Within DFT (PBE), LaYAl2O6 (Fm-3m, no. 225) is found to have a volume of 10.7 Å³/atom.
Within DFT (PBEsol), ScGa2AlO6 (R3, no. 146) (-2.4% [0001] uniaxial strain) is found to have a lattice constant a of 5.069 Å, a lattice constant c of 13.09 Å, a density of 5.256 g/cm³, a mean distance to the nearest neighbour of 1.920 Å, a shortest distance from Sc to its first shell of neighbours of 2.022 Å and a longest distance from Sc to its first shell of neighbours of 2.191 Å.
Within DFT (PBEsol), SnSi2GeO8 (P-4m2, no. 115) is found to have an energy of formation of -2.04 eV/atom.
Within HSE06@PBE, Ga6PN5 (P31m, no. 157) (biaxially strained by +1% in the (0001) plane) is found to have a calculated smallest direct gap of 2.377 eV.
ScInAlN3 (P3m1, no. 156) (P3m1 configuration, 17% heteroatomic pairs) was studied in r2SCAN meta-GGA, where its calculated band gap equals 1.35 eV.
Within DFT (PBE), TaNiGeSi (Pmn21, no. 31) (remark: doubtful: it includes the strain energy of another functional's geometry) is found to have an energy of formation of -0.15 eV/atom.
B2NP (Pmm2) was studied in GFN1-xTB (tight binding) (remark: doubtful), where its volume equals 11.8 Å³/atom.
Within DFT (PBEsol), VFeSi (F-43m, no. 216) (remark: without LO-TO splitting) is found to have a top optical phonon of 344 cm-1.
Within revPBE, Li4SnH4 (I4/m, no. 87) (using the Li4VH4 cell parameters) is found to have a density of states within about 0.2 eV of the Fermi level of 0.162 states/eV per atom.
Within DFT (PBE), InGaO3 (R-3, no. 148) is found to have a shear modulus (Hill average) of 68.60 GPa, a Young's modulus (Hill average) of 181.6 GPa, an elastic constant C11 of 295.8 GPa, an elastic constant C12 of 144.0 GPa and an elastic constant C13 of 104.8 GPa.
TaInS2 (P63/mmc, no. 194) was studied in DFT (PBEsol), where its energy of formation equals -0.94 eV/atom.
Within PET-OMat-S (machine-learned potential), Y2Pd2SiTe (R3m) is found to have a bulk modulus of 79 GPa.
Within PET-OMat-S (machine-learned potential), Ag2LiScCl6 (Fm-3m, no. 225) is found to have an energy of formation of -1.34 eV/atom.
Al3Sn (P63/mmc, no. 194) was studied in rSCAN, where its calculated band gap equals 0.00 eV.
Within DFT (PBEsol), B33 ZrNi (Cmcm) (-2.4% biaxial strain in the (001) plane) is found to have a volume of 15.9 Å³/atom. In experiments on unstrained ZrNi (Cmcm), the volume is 16.65 Å³/atom (diffraction).
MnIrSi (Pnma, no. 62) was studied in DFT (PBE), where its density of states within about 0.4 eV of the Fermi level equals 0.544 states/eV per atom, its spin polarisation near the Fermi level equals -16.86 % and its largest spin moment on one atom equals 3.142 μB. Experiment gives it an ordered moment of 3.8 μB (for Mn, non-collinear cycloidal magnetic structure, neutron scattering).
Within GW (G0W0@PBE), Li6O2ClI (P4/mmm, no. 123) is found to have a calculated smallest direct gap of 6.086 eV.
KScHf2O6 (Amm2) (at 5 GPa) was studied in r2SCAN meta-GGA, where its longest distance from Sc to its first shell of neighbours equals 1.976 Å and its change in volume equals -3.031 %.
Hf2TaNbN4 (P-6m2, no. 187) was studied in DFT (PBEsol), where its volume equals 10.9 Å³/atom.
Within DFT (PBE), Ti2Sn3O10 (Cmmm, no. 65) is found to have a bulk modulus of 187 GPa.
CsPbBr2I (P4/mmm, no. 123) (+1.6% [110] uniaxial strain, lateral dimensions fixed) was studied in DFT (PBEsol) (remark: without LO-TO splitting), where its top optical phonon equals 80 cm-1.
PbF2 (Fm-3m, no. 225) was studied in DFT-LDA (remark: without LO-TO splitting), where its top optical phonon equals 260 cm-1. Experiment gives it a highest zone-centre phonon of 257 cm⁻¹ (300 K, Raman scattering).
alpha-Hf was studied in DFT (PBEsol), where its density equals 13.71 g/cm³, its mean distance to the nearest neighbour equals 3.095 Å, its lattice constant a equals 3.160 Å, its lattice constant c equals 5.001 Å and its mean distance from the Hf site to its 12 nearest neighbours equals 3.127 Å. Experimentally, it has a density of 13.31 g/cm³ (hcp) and a = 3.19, c = 5.05 Å (hcp).
MgCdZn2O4 (P3m1) was studied in DFT (PBEsol), where its volume equals 12.9 Å³/atom.
Within DFT (PBE), MnAuSi (Cm) is found to have a largest spin moment on one atom of 3.430 μB.
ordered NiGe0.5Si0.5 (P21/m, no. 11) (biaxially strained by +2% in the (001) plane) was studied in DFT-LDA, where its density of states within about 0.4 eV of the Fermi level equals 0.268 states/eV per atom, its energy relative to the unstrained cell equals 8.581 meV/atom and its mean in-plane stress, positive in tension equals 5.288 GPa.
rock-salt LiCl (Fm-3m, no. 225) was studied in DFT (PBE), where its calculated band gap equals 6.29 eV. In experiments on it, the band gap is 9.4 eV (NaCl structure).
Within DFT (PBE), BTaC2 (P3m1, no. 156) is found to have a calculated band gap of 0.00 eV.
Within HSE06 hybrid DFT, K5AgSe3 (P-62m, no. 189) is found to have a calculated smallest direct gap of 1.971 eV.
Within DFT (PBE), SrPbRu2O6 (I-42m, no. 121) is found to have a net moment of 0.36 μB/atom.
Within HSE06 hybrid DFT, Pb3SnRu2O9 (P4/mmm) is found to have a largest spin moment on one atom of 1.084 μB.
Within PBE+D3, trigonal Te (P3121) (+1.6% biaxial strain in the (0001) plane) is found to have a volume of 34.1 Å³/atom. Experiment gives unstrained Te (P3121) a volume of 33.94 Å³/atom (diffraction).